r2SCAN gives RbAu (I41/amd) a volume of 37 Å^3/atom. Measurements on RbAu (Pm-3m) find a volume of 34.64 Å³/atom (diffraction).

r²SCAN+rVV10 gives Y₃Ge₂S₃ (I4/mmm, no. 139) a fraction of incident solar radiation absorbed by a flat surface of 53 %, a LSPR quality factor −ε′/ε″ (λ = 633 nm) of 0.00, an optical reflectivity at a wavelength of 633 nm of 37 %, a T_vis (daylight, 10 nm thick film) of 57 %, a reflectance contrast between polarisations at 633 nm of 2 points and a second-largest principal plasma energy ħω_p as a fraction of the largest of 1.

r2SCAN predicts that Na₂CuSn₁₄As₂ (F-43m, no. 216) has a formation energy from the elements of 0.0 eV atom⁻¹.

optB86b-vdW gives NaInBr₂ (Cmcm, no. 63) a formation energy from the elements of -1.1 eV atom⁻¹.

r2SCAN predicts that the (11-21) surface of LiMgAlH6 (P321) has a surface energy γ of 0.6 J m-2.

GW (G0W0 from r²SCAN) gives MgSnP2 (I-42d) (start: r²SCAN) a computed band gap of 2.3 eV.

PBEsol predicts that Nb₂PN (P6₃/mmc, no. 194) has an electrical resistivity due to phonon scattering at 300 K along the least resistive direction of 57.24 μΩ·cm, a ratio of the resistivity along the least conductive direction to that along the most conductive of 1.25, a phonon contribution to the electrical resistivity at 77 K (Ziman formula) of 9.67 μΩ·cm, a phonon-limited temperature coefficient of resistivity α (300 K) of 0.37 % per K, an electron momentum relaxation time at 300 K (Drude model) of 2.8 fs and a ħω_p (PBEsol) of 5.37 eV.

phonons alone in r²SCAN, at 300 K predicts that Y₄P₃ (Pm-3m, no. 221) has an electron mean free path λ at 300 K (r2SCAN) of 5.6 nm.